crystal & space group & theory & V/N [Å^3/atom] & experiment \\
\hline
Ag2In3Sn2 & C2/m & r²SCAN & 23.9 & - \\
ordered Nb$_{2}$WSi$_{1.5}$Ge$_{0.5}$ & Amm2, orthorhombic & HSE06 & 15.3 & - \\
rock-salt tin telluride & - & MACE-MPA-0 (machine-learned potential) & 32.7 & volume 31.11 Å³/atom (diffraction) \\
Ti$_{5}$Se$_{4}$ & I4/m, tetragonal & PET-OMAD-S (machine-learned potential) & 17.6 & - \\